1. TaYRa2O6 (space group Fm-3m): r2SCANh magnetic moment per atom 0.00 μ_B/atom
2. PdScHo (space group Pnma): DFT-r2SCAN Bader charge on Pd -2.60 e
3. KNiSbO4 (space group Cm): DFT-r2SCAN ρ_calc 4.67 g/cm³, formation energy ΔEcp relative to the most competing phases 37 meV/atom, cohesive energy Ec 4.35 eV per atom
4. boron oxyfluoride (BOF) (space group P3m1): r2SCAN+D4 ρ_calc 3.16 g/cm³
5. SnHgK2 (space group Cmcm): DFT-r2SCAN average volume per atom 37.6 Å³/atom
6. FeNa2Se2 (space group Ibam): DFT-r2SCAN formation energy -0.97 eV per atom
7. Ni5EuH4 (space group Cmmm): DFT-r2SCAN (remark: the magnetic order is undecided) highest magnetic moment on any atom 6.47 μB, Js 0.75 T, magnitude of the spin polarisation P at the Fermi energy 42 %, energetic preference for ferromagnetism over the lowest-lying alternative ordering -4 meV per magnetic atom
8. MnBaGe (space group Amm2): DFT-r2SCAN average volume per atom 27.4 Å³/atom; vs measured: MnBaGe (P4/nmm): volume 26.73 Å³/atom (diffraction)
9. AlNi6Mn (space group Fm-3m): DFT-r2SCAN average volume per atom 11.1 Å³/atom
10. CrLiRbO4 (space group P31c): r2SCAN+U average volume per atom 16.4 Å³/atom; vs measured: CrLiRbO4 (P63): volume 16.92 Å³/atom (diffraction)
11. ZrMnAs (space group P4/nmm): DFT-r2SCAN ρ_calc 7.54 g/cm³, cohesive energy Ec 4.77 eV per atom, DOS at EF 0.537 per eV per atom
12. RbSbBr6 (space group R-3): r2SCAN+rVV10 average volume per atom 32.5 Å³/atom
13. ZrNiF6 (space group R-3): DFT-r2SCAN magnetic moment per atom 0.00 μ_B/atom
14. AlCo3Mn4 (space group R3m): DFT-r2SCAN highest magnetic moment on any atom 3.35 μB, Js 1.19 T, magnitude of the spin polarisation P at the Fermi energy 100 %, energetic preference for ferromagnetism over the lowest-lying alternative ordering -125 meV per magnetic atom
15. magnesium fluoride (MgF2) (space group Fd-3m): DFT-r2SCAN average volume per atom 26.5 Å³/atom; vs measured: MgF2 (P42/mnm): volume 10.73 Å³/atom (diffraction)
16. Be4Eu3Si2As2 (space group P-3m1): r2SCAN+rVV10 formation energy -0.61 eV per atom